{"formula": "Ag9Cu", "sg": "P4/m, tetragonal", "xc": "EAM (force field)", "elastic constant C44 [GPa]": 50.93, "Poisson's ratio (Hill average)": 0.364, "longitudinal speed of sound in a polycrystal [km/s]": 3.877, "transverse speed of sound in a polycrystal [km/s]": 1.793, "elastic Debye temperature [K]": 235.4}
{"formula": "Mo3Al4", "sg": "I4/mmm, tetragonal", "case": "constrained to the Fe3Al4 lattice", "xc": "SevenNet-l3i5 (machine-learned potential)", "elastic constant C44 [GPa]": 131.9, "Poisson's ratio (Hill average)": 0.408}
{"formula": "Pt", "xc": "r²SCAN", "elastic constant C44 [GPa]": 70.57, "Poisson's ratio (Hill average)": 0.399, "longitudinal speed of sound in a polycrystal [km/s]": 4.032, "transverse speed of sound in a polycrystal [km/s]": 1.655, "elastic Debye temperature [K]": 224.1, "measured": "C44 = 76.5 GPa (single crystal, 300 K), Poisson's ratio = 0.39 (fcc, 293 K), longitudinal speed of sound = 3.96 km/s (298 K), transverse speed of sound = 1.67 km/s (298 K), Debye temperature = 240 K (fcc)"}
{"formula": "HfCoSi", "sg": "R-3m, rhombohedral", "xc": "SevenNet-l3i5 (machine-learned potential)", "elastic constant C44 [GPa]": 45.91, "Poisson's ratio (Hill average)": 0.388, "longitudinal speed of sound in a polycrystal [km/s]": 4.626, "transverse speed of sound in a polycrystal [km/s]": 1.980, "elastic Debye temperature [K]": 262.6}
{"formula": "Fe3Al2Ga", "sg": "P-3m1, trigonal", "xc": "PET-OMat-S (machine-learned potential)", "elastic constant C44 [GPa]": 60.88, "Poisson's ratio (Hill average)": 0.315, "longitudinal speed of sound in a polycrystal [km/s]": 6.226, "transverse speed of sound in a polycrystal [km/s]": 3.235, "elastic Debye temperature [K]": 471.4}
{"formula": "InPt5Pd2", "sg": "I4/mmm, tetragonal", "xc": "MACE-MPA-0 (machine-learned potential)", "elastic constant C44 [GPa]": 78.81, "Poisson's ratio (Hill average)": 0.366, "longitudinal speed of sound in a polycrystal [km/s]": 3.979, "transverse speed of sound in a polycrystal [km/s]": 1.827, "elastic Debye temperature [K]": 243.2}
{"formula": "Zr3InN2", "sg": "P63/mmc, hexagonal", "xc": "PET-OMAD-S (machine-learned potential)", "elastic constant C44 [GPa]": 92.99, "Poisson's ratio (Hill average)": 0.254, "longitudinal speed of sound in a polycrystal [km/s]": 5.995, "transverse speed of sound in a polycrystal [km/s]": 3.445, "elastic Debye temperature [K]": 459.4}
{"formula": "Mg2Y3Sn", "sg": "P-3m1, trigonal", "case": "constrained to the Mg2Y3Al lattice", "xc": "SevenNet-l3i5 (machine-learned potential)", "elastic constant C44 [GPa]": 15.68, "Poisson's ratio (Hill average)": 0.345, "longitudinal speed of sound in a polycrystal [km/s]": 4.170, "transverse speed of sound in a polycrystal [km/s]": 2.030, "elastic Debye temperature [K]": 229.6}
{"formula": "Sc2HfAs3", "sg": "I4/mmm, tetragonal", "xc": "PET-OMat-S (machine-learned potential)", "elastic constant C44 [GPa]": 39.33, "Poisson's ratio (Hill average)": 0.254, "longitudinal speed of sound in a polycrystal [km/s]": 5.079, "transverse speed of sound in a polycrystal [km/s]": 2.917, "elastic Debye temperature [K]": 353.5}
{"formula": "Hg3Cd3SSe5", "sg": "P3m1", "xc": "PET-MAD-S 1.6 (machine-learned potential)", "elastic constant C44 [GPa]": 12.96, "Poisson's ratio (Hill average)": 0.356, "longitudinal speed of sound in a polycrystal [km/s]": 3.240, "transverse speed of sound in a polycrystal [km/s]": 1.531, "elastic Debye temperature [K]": 167.5}
{"formula": "Zn4S2SeTe", "sg": "P3m1, trigonal", "xc": "MACE-MPA-0 (machine-learned potential)", "elastic constant C44 [GPa]": 18.89, "Poisson's ratio (Hill average)": 0.314, "longitudinal speed of sound in a polycrystal [km/s]": 4.218, "transverse speed of sound in a polycrystal [km/s]": 2.197, "elastic Debye temperature [K]": 256.0}
{"formula": "Fe2Pt3Ni2", "sg": "R3m, rhombohedral", "xc": "MACE-MPA-0 (machine-learned potential)", "elastic constant C44 [GPa]": 61.80, "Poisson's ratio (Hill average)": 0.341, "longitudinal speed of sound in a polycrystal [km/s]": 4.686, "transverse speed of sound in a polycrystal [km/s]": 2.301, "elastic Debye temperature [K]": 322.1}
{"formula": "Co2CuAl4", "sg": "R-3m, rhombohedral", "xc": "MACE-MPA-0 (machine-learned potential)", "elastic constant C44 [GPa]": 53.82, "Poisson's ratio (Hill average)": 0.294, "longitudinal speed of sound in a polycrystal [km/s]": 6.670, "transverse speed of sound in a polycrystal [km/s]": 3.601, "elastic Debye temperature [K]": 507.6}
{"formula": "InGaWO6", "sg": "P-31c", "xc": "PET-OMat-S+D3(BJ) (machine-learned potential)", "elastic constant C44 [GPa]": 69.39, "Poisson's ratio (Hill average)": 0.307, "longitudinal speed of sound in a polycrystal [km/s]": 5.941, "transverse speed of sound in a polycrystal [km/s]": 3.137, "elastic Debye temperature [K]": 459.7}
{"formula": "Ir3Te2", "sg": "R32", "xc": "PET-OMat-S (machine-learned potential)", "elastic constant C44 [GPa]": 24.94, "Poisson's ratio (Hill average)": 0.375, "longitudinal speed of sound in a polycrystal [km/s]": 3.802, "transverse speed of sound in a polycrystal [km/s]": 1.699, "elastic Debye temperature [K]": 208.8}
{"formula": "InGa3Sb3As", "sg": "R3m, rhombohedral", "xc": "PET-OMAD-S (machine-learned potential)", "elastic constant C44 [GPa]": 22.50, "Poisson's ratio (Hill average)": 0.276, "Vickers hardness (empirical estimate) [GPa]": 3.912, "longitudinal speed of sound in a polycrystal [km/s]": 3.876, "transverse speed of sound in a polycrystal [km/s]": 2.155, "elastic Debye temperature [K]": 234.1}